Computed values

When MnNiO2 in Cmmm (on the lattice of MgNiO2) is calculated with GGA-PBEsol, the computed band gap is 0.0 eV.

When BaMgPO4F in C2/c is calculated with WC, the volume per atom is 13 Å³/atom.

When Mg₄Rh₃Ni in No. 166 is calculated with GGA-PBEsol, the min. optical phonon freq. at Γ (imag. as negative) is 101.1 1/cm, the ρ_ab (phonon-limited, 300 K) is 5.359 μΩ cm, the phonon contribution to the c-axis resistivity at 300 K is 5.386 μΩ cm, the λ_ep is 0.157 and the 300 K electron mean free path is 17.78 nm.

When Cs₂CaH₂F₂ in No. 139 is calculated with BEEF-vdW, the hole effective mass (harmonic mean over directions) is 1.582 m_0, the Hill shear modulus is 12.22 GPa, the polycrystalline Young's modulus (Hill) is 30.50 GPa, the elastic constant C11 is 50.57 GPa and the elastic constant C12 is 13.62 GPa.

We ran HSE on Ta₂NbSi₂ in No. 127 and found that its formation energy is -0.7 eV atom⁻¹.

We ran r2SCAN+rVV10 on CoC₂N₂S₂ in No. 12 (at 2 gigapascals) and found that its net spin moment is 0.4 μB/atom.

When Ta3NbS8 in R-3m (on the lattice of Ta3NbSe8) is calculated with DFT-LDA, the near-Fermi-level density of states (DOS, window half-width ≈ 0.4 eV) is 0.549 states/eV per atom.

When L12 TaRh₃ is calculated with PET-OMat-S (machine-learned potential) (remark: without LO-TO splitting), the highest phonon wavenumber at q = 0 (without LO–TO splitting) is 219 1/cm.

When Cd₄ZnS₄Se in No. 160 is calculated with AK13, the computed E_g^dir is 2.676 eV.

When BaMg₂H₆ in No. 123 is calculated with GGA-PBEsol, the min. optical phonon freq. at Γ (imag. as negative) is 155.9 1/cm, the direction-averaged optical dielectric constant is 4.006, the long-wavelength index of refraction (isotropic average) is 2.001 and the refractive index difference n_e − n_o is -0.147.

We ran GGA-PBEsol on Ag₂HgCl₃I in No. 1 (remark: without LO-TO splitting) and found that its highest phonon wavenumber at q = 0 (without LO–TO splitting) is 232 1/cm.

When Fe₃MgSn₂ in No. 191 is calculated with MACE-MPA-0 (machine-learned potential), the Hill shear modulus is 43.09 GPa, the polycrystalline Young's modulus (Hill) is 111.6 GPa, the elastic constant C11 is 126.9 GPa, the elastic constant C12 is 67.11 GPa, the elastic constant C13 is 55.02 GPa and the elastic constant C33 is 227.6 GPa.

We ran PET-OMat-S (machine-learned potential) on CdZn₄Se₄Te in No. 44 and found that its min. optical phonon freq. at Γ (imag. as negative) is 36.09 1/cm.

We ran TASK on SnGeSeTe in No. 31 and found that its effective mass of electrons is 0.28 m_0.

When Sc₂SeP in No. 166 is calculated with GGA-PBEsol, the elastic constant C13 is 63.14 GPa, the elastic constant C33 is 158.4 GPa, the elastic constant C44 is 79.32 GPa, the polycrystalline Poisson's ratio ν (Hill average) is 0.229, the longitudinal sound velocity v_l (polycrystalline) is 6.414 km s⁻¹ and the polycrystalline shear wave velocity is 3.805 km s⁻¹.

When Na₃F₂Cl in No. 164 is calculated with GGA-PBEsol, the min. optical phonon freq. at Γ (imag. as negative) is 105.4 1/cm, the direction-averaged optical dielectric constant is 2.199, the long-wavelength index of refraction (isotropic average) is 1.483 and the refractive index difference n_e − n_o is -0.025.

When Pd₃PtAg₂Ga₂ in No. 107 is calculated with r²SCAN, the volume per atom is 15 Å³/atom.

When Ti₂NbAl₃ in No. 164 is calculated with TPSS, the computed band gap is 0.0 eV.

We ran GGA-PBEsol on CaGeIn₄O₈ in No. 160 and found that its volume per atom is 14 Å³/atom.

When ScCuIn in P63/mmc is calculated with GGA-PBEsol (remark: without LO-TO splitting), the highest phonon wavenumber at q = 0 (without LO–TO splitting) is 260 1/cm.

We ran SevenNet-l3i5 (machine-learned potential) on Ba₂CaTe₃ in No. 164 and found that its elastic constant C44 is 17.25 GPa, its polycrystalline Poisson's ratio ν (Hill average) is 0.300, its longitudinal sound velocity v_l (polycrystalline) is 3.169 km s⁻¹, its polycrystalline shear wave velocity is 1.693 km s⁻¹ and its θ_D from the mean sound velocity is 164.6 K.

When CdAg₂TiS₄ in No. 82 is calculated with GGA-PBEsol, the hole effective mass (harmonic mean over directions) is 0.865 m_0, the Hill shear modulus is 11.82 GPa, the polycrystalline Young's modulus (Hill) is 33.48 GPa, the elastic constant C11 is 79.55 GPa and the elastic constant C12 is 61.05 GPa.

We ran r²SCAN on LuScO4 in Cm (remark: doubtful) and found that its hole effective mass (harmonic mean over directions) is 2.075 m_0.

We ran GGA-PBEsol on Fe₆SnSi in No. 123 and found that its volume per atom is 12 Å³/atom.

We ran DFT-LDA on Rb₂InBiCl₆ in No. 146 and found that its computed E_g^dir is 1.955 eV.

When RhNi₂Zn₃ in No. 123 is calculated with GGA-PBEsol, the formation energy is -0.3 eV atom⁻¹.

We ran r2SCAN+D3(BJ)-ATM on sodium alanate in No. 63 and found that its formation energy is -0.2 eV atom⁻¹. Experiment gives NaAlH4 (I41/a) a formation enthalpy of -113 kJ/mol.

When Ag₅Li in No. 47 is calculated with GAM (remark: doubtful: it relaxed to a cell whose proportions differ from the given one's by over 8%), the formation energy is 0.0 eV atom⁻¹.

We ran SG4 on MgPt₆Ag in No. 225 and found that its formation energy is -0.2 eV atom⁻¹.

We ran mBJ on Rb₂HgSnTe₄ in No. 121 and found that its computed E_g^dir is 1.235 eV.

When CsCuC₂ in No. 131 is calculated with SevenNet-l3i5+D3(BJ) (machine-learned potential), the formation energy is 0.3 eV atom⁻¹.

When Cs₄STe in No. 166 is calculated with TASK, the effective mass of electrons is 0.40 m_0.